Computed values

Na2Ba3Zr(PO4)4 [P-3] / HSE06 / maximum phonon frequency ω_max at Γ (HSE06, no NAC) 1204 cm⁻¹ / HSE06 IIR of the most intense line 7146 km/mol per formula unit / volume-normalised total infrared band strength at the HSE06 level 52.19 km/mol per Å³ / HSE06 IR intensity ratio I_max/ΣI 34 % / frequency ω of the mode with the highest IR intensity at the HSE06 level 963 cm⁻¹
delafossite copper scandium oxide [R-3m] / HSE06 / maximum phonon frequency ω_max at Γ (HSE06, no NAC) 701 cm⁻¹ / HSE06 IIR of the most intense line 2005 km/mol per formula unit / volume-normalised total infrared band strength at the HSE06 level 56.01 km/mol per Å³ / HSE06 IR intensity ratio I_max/ΣI 70 % / frequency ω of the mode with the highest IR intensity at the HSE06 level 352 cm⁻¹
GeOF2 [Pna21] / HSE06+D3 (remark: relaxed again to a b axis 7% shorter than its try's) / maximum phonon frequency ω_max at Γ (HSE06, no NAC) 991 cm⁻¹ / HSE06 IR intensity ratio I_max/ΣI 34 % / HSE06 IIR of the most intense line 404 km/mol per formula unit / volume-normalised total infrared band strength at the HSE06 level 19.39 km/mol per Å³ / frequency ω of the mode with the highest IR intensity at the HSE06 level 918 cm⁻¹
InSbS [Pnma] / HSE06 / maximum phonon frequency ω_max at Γ (HSE06, no NAC) 323 cm⁻¹ / HSE06 IIR of the most intense line 307 km/mol per formula unit / volume-normalised total infrared band strength at the HSE06 level 11.56 km/mol per Å³ / HSE06 IR intensity ratio I_max/ΣI 31 %
Ho6RuO12 [R-3] / HSE06 / maximum phonon frequency ω_max at Γ (HSE06, no NAC) 727 cm⁻¹ / HSE06-calculated scattering efficiency S of the strongest Raman band above 50 cm⁻¹ 3611.5 10⁻⁹ per cm and steradian / total Raman scattering efficiency above 50 cm⁻¹ (HSE06, LO modes excluded) 6196.7 10⁻⁹ per cm and steradian / area of the most intense Raman band as a percentage of the total spectral area (HSE06) 58 % / HSE06 Raman shift of the most intense line 727 cm⁻¹
AgCoPtO4 [Imma] / HSE06 / maximum phonon frequency ω_max at Γ (HSE06, no NAC) 684 cm⁻¹ / HSE06 IIR of the most intense line 1156 km/mol per formula unit / volume-normalised total infrared band strength at the HSE06 level 43.71 km/mol per Å³ / HSE06 IR intensity ratio I_max/ΣI 33 % / frequency ω of the mode with the highest IR intensity at the HSE06 level 551 cm⁻¹
rock salt scandium(III) nitride / HSE06 / maximum phonon frequency ω_max at Γ (HSE06, no NAC) 308 cm⁻¹ / HSE06 IIR of the most intense line 4326 km/mol per formula unit / volume-normalised total infrared band strength at the HSE06 level 191.31 km/mol per Å³ / HSE06 IR intensity ratio I_max/ΣI 100 % / frequency ω of the mode with the highest IR intensity at the HSE06 level 308 cm⁻¹; vs expt.: ScN (Fm-3m): highest zone-centre phonon 340.7 cm⁻¹ (film, spectroscopic ellipsometry)
CaNi2F6 [P-31m] / HSE06 / maximum phonon frequency ω_max at Γ (HSE06, no NAC) 464 cm⁻¹ / HSE06 IIR of the most intense line 1123 km/mol per formula unit / volume-normalised total infrared band strength at the HSE06 level 17.63 km/mol per Å³ / HSE06 IR intensity ratio I_max/ΣI 55 % / frequency ω of the mode with the highest IR intensity at the HSE06 level 361 cm⁻¹
Ag3TaS4 [I-42m] / HSE06 / maximum phonon frequency ω_max at Γ (HSE06, no NAC) 432 cm⁻¹ / HSE06 IIR of the most intense line 1388 km/mol per formula unit / volume-normalised total infrared band strength at the HSE06 level 12.23 km/mol per Å³ / HSE06 IR intensity ratio I_max/ΣI 59 % / frequency ω of the mode with the highest IR intensity at the HSE06 level 384 cm⁻¹
Ag2HgTiS4 [Pmn21] / HSE06 / maximum phonon frequency ω_max at Γ (HSE06, no NAC) 427 cm⁻¹ / HSE06 IIR of the most intense line 954 km/mol per formula unit / volume-normalised total infrared band strength at the HSE06 level 17.51 km/mol per Å³ / HSE06 IR intensity ratio I_max/ΣI 29 % / frequency ω of the mode with the highest IR intensity at the HSE06 level 387 cm⁻¹
Ba3CeRuO6 [R-3c] / HSE06 / maximum phonon frequency ω_max at Γ (HSE06, no NAC) 555 cm⁻¹ / HSE06 IIR of the most intense line 2007 km/mol per formula unit / volume-normalised total infrared band strength at the HSE06 level 43.37 km/mol per Å³ / HSE06 IR intensity ratio I_max/ΣI 26 % / frequency ω of the mode with the highest IR intensity at the HSE06 level 344 cm⁻¹
AgCr(SeO3)2 [R-3] / HSE06 / maximum phonon frequency ω_max at Γ (HSE06, no NAC) 876 cm⁻¹ / HSE06 IIR of the most intense line 4489 km/mol per formula unit / volume-normalised total infrared band strength at the HSE06 level 56.92 km/mol per Å³ / HSE06 IR intensity ratio I_max/ΣI 60 % / frequency ω of the mode with the highest IR intensity at the HSE06 level 729 cm⁻¹